First-principles data

tetragonal SnNi2Sc2 in P4/mbm; r2SCAN; volume: 16.8 Å³ per atom [measured: volume = 17.00 Å³/atom (diffraction)]